crystal, symmetry, case, theory, remark, result, experiment
AuAsS4, P-1, "arsenic-site germanium (Ge_As), 16.7% Ge substitution", DD-RSH-CAM, -, calculated widest band gap in the vicinity of the Fermi level 1.299 eV, -
RhClI2, -, "iodine-site tellurium (Te_I) in a sheet, 1 of 16 replaced", HSE12s, -, calculated widest band gap in the vicinity of the Fermi level 1.691 eV; calculated HOMO-LUMO energy gap ΔEHL 1.691 eV; total spin moment per cell 1 μB; largest local spin magnetic moment μ_spin 0.641 μB, -
AsO2, -, "oxygen-site selenium (Se_O) (site 1 of 3) in a sheet, 1 of 16 replaced", HSE06 hybrid DFT, -, calculated widest band gap in the vicinity of the Fermi level 4.549 eV; calculated HOMO-LUMO energy gap ΔEHL 4.549 eV, -
Al4PAs2Sb, Amm2, "neutral aluminum-on-arsenic antisite defect (Al_As), 32 atoms per supercell", HISS+SOC, -, calculated widest band gap in the vicinity of the Fermi level 0.378 eV; calculated HOMO-LUMO energy gap ΔEHL 0.378 eV, -
Cd8Se5Te3, P3m1, "neutral Se vacancy (site 3 of 5), 48-atom cell", HSE06 hybrid DFT, -, calculated widest band gap in the vicinity of the Fermi level 1.089 eV; calculated HOMO-LUMO energy gap ΔEHL 1.089 eV, -
Ga2Al9InP6Sb6, P1, pair in the close arrangement, HSE06 hybrid DFT, -, calculated widest band gap in the vicinity of the Fermi level 1.019 eV; calculated HOMO-LUMO energy gap ΔEHL 1.019 eV, -
chalcopyrite AgGaS2, I-42d, "gallium-site zirconium (Zr_Ga), 25% Zr substitution", AM05, "doubtful: the moment doesn't fit the electron count, so bands are partly filled on this k-mesh", calculated widest band gap in the vicinity of the Fermi level 1.249 eV; calculated HOMO-LUMO energy gap ΔEHL 0.000 eV, "undoped AgGaS2 (chalcopyrite, I-42d): band gap 2.63 eV (direct)"
SnS2, C2/m, -, r2SCAN+D3(BJ), -, calculated widest band gap in the vicinity of the Fermi level 2.456 eV; calculated HOMO-LUMO energy gap ΔEHL 2.456 eV, SnS2 (P-3m1): band gap 2.2 eV (n-type)
HgZn3S3Te, Cm, "mercury-site cadmium (Cd_Hg), 1 of 4 replaced", DD-r2SCANH, -, calculated widest band gap in the vicinity of the Fermi level 1.240 eV; calculated HOMO-LUMO energy gap ΔEHL 1.240 eV, -
CaAgSeCl, R-3m, "Pb substituting for Ag, 1 in 8", HSE06+D3(BJ), -, calculated widest band gap in the vicinity of the Fermi level 2.333 eV; calculated HOMO-LUMO energy gap ΔEHL 0.117 eV; total spin moment per cell 1 μB; largest local spin magnetic moment μ_spin 0.111 μB, -
MgNiO2, Pmmm, "oxygen-site nitrogen (N_O) (next to 4 Mg and 2 Ni), 1 of 24 replaced", r2SCAN+rVV10, -, calculated widest band gap in the vicinity of the Fermi level 1.387 eV; calculated HOMO-LUMO energy gap ΔEHL 0.539 eV, -
Mg2Sn2PAs3, C2, "Pb substituting for Sn, 1 in 8", DFT (PBEsol), -, calculated widest band gap in the vicinity of the Fermi level 0.512 eV; calculated HOMO-LUMO energy gap ΔEHL 0.512 eV, -
CaMoO4, C2/m, "Bi substituting for Ca (site 1 of 2), 1 in 4", HSE06 hybrid DFT, -, calculated widest band gap in the vicinity of the Fermi level 3.027 eV; calculated HOMO-LUMO energy gap ΔEHL 1.609 eV; total spin moment per cell 1 μB; largest local spin magnetic moment μ_spin 0.182 μB, "undoped CaMoO4 (tetragonal scheelite, I41/a): band gap 3.79 eV (powder, UV-vis diffuse reflectance)"
Ba3Tb2O5Cl2, I4/mmm, -, HSE06 hybrid DFT, doubtful, calculated widest band gap in the vicinity of the Fermi level 3.517 eV, -
LaScTl2Se4, P2/m, "thallium-site zinc (Zn_Tl) (site 2 of 2), 1 of 8 replaced", HSE06 hybrid DFT, -, calculated widest band gap in the vicinity of the Fermi level 0.740 eV; calculated HOMO-LUMO energy gap ΔEHL 0.657 eV; total spin moment per cell 1 μB; largest local spin magnetic moment μ_spin 0.245 μB, -
ZnSiO3, Ibam, "silicon-site tin (Sn_Si), 1 of 8 replaced", r2SCAN+rVV10, doubtful: the cell isn't fully relaxed, calculated widest band gap in the vicinity of the Fermi level 3.378 eV; calculated HOMO-LUMO energy gap ΔEHL 3.378 eV, -
ordered InAs0.2Sb0.8, I-4, -, HSE06 hybrid DFT, -, calculated widest band gap in the vicinity of the Fermi level 0.266 eV; calculated HOMO-LUMO energy gap ΔEHL 0.266 eV, -
CsSrF3, P4/mbm, "neutral Cs interstitial, 30-atom cell", r2SCAN+D4, "doubtful: the moment doesn't fit the electron count, so bands are partly filled on this k-mesh", calculated widest band gap in the vicinity of the Fermi level 6.418 eV; calculated HOMO-LUMO energy gap ΔEHL 0.000 eV, -
Cd2HgZnTe4, P-42m, -, M06, -, calculated widest band gap in the vicinity of the Fermi level 1.566 eV; calculated HOMO-LUMO energy gap ΔEHL 1.566 eV, -
Cd2HgS3, P63mc, "neutral sulfur-on-mercury antisite defect (S_Hg), 36 atoms per supercell", PBEsol0, -, calculated widest band gap in the vicinity of the Fermi level 1.929 eV; calculated HOMO-LUMO energy gap ΔEHL 1.929 eV, -
RbLiCdS2, I-4m2, -, HSE06 hybrid DFT, -, calculated widest band gap in the vicinity of the Fermi level 3.054 eV; calculated HOMO-LUMO energy gap ΔEHL 3.054 eV, -
Cs3MnI5, I4/mcm, -, DD-RSH-CAM, -, calculated widest band gap in the vicinity of the Fermi level 5.659 eV; calculated HOMO-LUMO energy gap ΔEHL 5.659 eV; largest local spin magnetic moment μ_spin 4.732 μB, -
wurtzite ZnS, -, -, DD-r2SCANH, -, calculated widest band gap in the vicinity of the Fermi level 3.938 eV; calculated HOMO-LUMO energy gap ΔEHL 3.938 eV, "band gap 3.91 eV (2H, 2 K, gap at Gamma)"
Na2PdH4, I4/mmm, "palladium-site iron (Fe_Pd), 1 of 4 replaced", HSE06 hybrid DFT, -, calculated widest band gap in the vicinity of the Fermi level 2.069 eV; calculated HOMO-LUMO energy gap ΔEHL 2.069 eV; total spin moment per cell 2 μB; largest local spin magnetic moment μ_spin 2.093 μB, -
In5GaSe6, P3m1, -, HSE06+D3(BJ), -, calculated widest band gap in the vicinity of the Fermi level 1.085 eV; calculated HOMO-LUMO energy gap ΔEHL 1.085 eV, -
Sr2ZnO3, Pnma, "S substituting for O (site 1 of 3), 1 in 24", HSE06 hybrid DFT, -, calculated widest band gap in the vicinity of the Fermi level 4.181 eV; calculated HOMO-LUMO energy gap ΔEHL 4.181 eV, -
rhombohedral Ba2BiTaO6, -, "bismuth-site lutetium (Lu_Bi), 1 of 4 replaced", r2SCAN+D3(BJ)-ATM, -, calculated widest band gap in the vicinity of the Fermi level 2.951 eV; calculated HOMO-LUMO energy gap ΔEHL 2.951 eV, "Ba2BiTaO6 (R-3): band gap 3.2 eV (film, 40 nm, optical absorption)"
RbHgBiBr6, P312, -, DFT-LDA, -, calculated widest band gap in the vicinity of the Fermi level 2.460 eV; calculated HOMO-LUMO energy gap ΔEHL 2.460 eV, -
Hf3SnO8, P2, "hafnium-site zirconium (Zr_Hf) (site 1 of 3), 1 of 6 replaced", GW (G0W0 from r2SCAN), -, calculated widest band gap in the vicinity of the Fermi level 5.700 eV; calculated HOMO-LUMO energy gap ΔEHL 5.700 eV, -
InAl4P4As, R3m, -, GW (G0W0 from PBEsol), -, calculated widest band gap in the vicinity of the Fermi level 1.632 eV; calculated HOMO-LUMO energy gap ΔEHL 1.632 eV, -
HfSnS4, C2/m, "tin-site titanium (Ti_Sn), 1 of 6 replaced", r2SCAN+D3(BJ)-ATM, -, calculated widest band gap in the vicinity of the Fermi level 0.626 eV; calculated HOMO-LUMO energy gap ΔEHL 0.626 eV, -
GaAlB2P4, Pm, -, DFT (PBEsol), -, calculated widest band gap in the vicinity of the Fermi level 0.329 eV; calculated HOMO-LUMO energy gap ΔEHL 0.329 eV, -